Simulation summary

Task: estimate the r2SCAN+U result for orthorhombic NaCaCuFeO4 (No. 47).
Answer: largest atomic moment 2.66 μB, magnetisation 0.00 T and lead of parallel spins over the best other order -4.4 meV per magnetic atom

Task: estimate the r2SCAN+rVV10 result for triclinic Cs3Ag3F13 (No. 2) (remark: the magnetic order is undecided).
Answer: largest atomic moment 0.35 μB, magnetisation 0.00 T and lead of parallel spins over the best other order -1 meV per magnetic atom

Task: estimate the r2SCAN meta-GGA result for orthorhombic ScMnP (No. 62).
Answer: largest atomic moment 3.23 μB, magnetisation 0.75 T, size of the spin polarisation at Fermi level 87 % and lead of parallel spins over the best other order 16.8 meV per magnetic atom

Task: estimate the r2SCAN meta-GGA result for tetragonal MnNi3N (No. 123).
Answer: largest atomic moment 3.08 μB, magnetisation 1.11 T, size of the spin polarisation at Fermi level 49 % and lead of parallel spins over the best other order 61 meV per magnetic atom

Task: estimate the r2SCAN+rVV10 result for Ag4Cr5S10 (C2/m).
Answer: largest atomic moment 2.78 μB, magnetisation 0.50 T and lead of parallel spins over the best other order 4 meV per magnetic atom

Q: What does r2SCAN meta-GGA give for rhombohedral V3Cr2Al2C3 (No. 166)?
A: The largest atomic moment is 1.70 μB, the magnetisation is 0.00 T, the size of the spin polarisation at Fermi level is 0.0 % and the lead of parallel spins over the best other order is -1 meV per magnetic atom.

Task: estimate the r2SCAN+U+rVV10 result for orthorhombic chromium dibromide (No. 58).
Answer: largest atomic moment 3.59 μB, magnetisation 0.58 T and lead of parallel spins over the best other order 9.9 meV per magnetic atom

When MnTe (NiAs type, P63/mmc) is measured, the ordered moment is 5 μB (for Mn).
Task: estimate the r2SCAN+rVV10 result for zinc-blende manganese(II) telluride.
Answer: largest atomic moment 4.34 μB, magnetisation 0.00 T and lead of parallel spins over the best other order -110 meV per magnetic atom

Q: What does r2SCAN+rVV10 give for rhombohedral HgMnF6 (No. 148)?
A: The largest atomic moment is 2.43 μB, the magnetisation is 0.34 T and the lead of parallel spins over the best other order is 0.0 meV per magnetic atom.

Q: What does r2SCAN+U give for RbCo2F6 (P42/mmc)?
A: The largest atomic moment is 3.11 μB, the magnetisation is 0.09 T and the lead of parallel spins over the best other order is -103.8 meV per magnetic atom.

When FeTa2O6 (P42/mnm) is measured, the ordered moment is 4.08 μB (for Fe).
Task: estimate the r2SCAN+U result for trirutile iron(II) tantalate.
Answer: largest atomic moment 3.49 μB, magnetisation 0.00 T and lead of parallel spins over the best other order -2 meV per magnetic atom

Task: estimate the r2SCAN meta-GGA result for tetragonal Ce2W9O28 (No. 139) (remark: the magnetic order is undecided).
Answer: largest atomic moment 0.97 μB, magnetisation 0.05 T, size of the spin polarisation at Fermi level 46 % and lead of parallel spins over the best other order 0.0 meV per magnetic atom

Q: What does r2SCAN+rVV10 give for triclinic Ru2Br3Cl12 (No. 2) (remark: the magnetic order is undecided)?
A: The largest atomic moment is 1.39 μB, the magnetisation is 0.12 T, the size of the spin polarisation at Fermi level is 100 % and the lead of parallel spins over the best other order is 2 meV per magnetic atom.

Experimentally, CeP (Fm-3m) has an ordered moment of 0.8 μB (for Ce).
Q: What does r2SCAN meta-GGA give for CeP (Fm-3m) (remark: the magnetic order is undecided)?
A: The largest atomic moment is 0.87 μB, the magnetisation is 0.20 T, the size of the spin polarisation at Fermi level is 86 % and the lead of parallel spins over the best other order is 2 meV per magnetic atom.

Task: estimate the r2SCAN meta-GGA result for HfZr2VAl3 (P-6m2).
Answer: largest atomic moment 2.08 μB, magnetisation 0.10 T, size of the spin polarisation at Fermi level 27 % and lead of parallel spins over the best other order 22 meV per magnetic atom

Q: What does r2SCAN+U give for triclinic LiFe2O3 (No. 2)?
A: The largest atomic moment is 3.95 μB, the magnetisation is 0.00 T and the lead of parallel spins over the best other order is -43 meV per magnetic atom.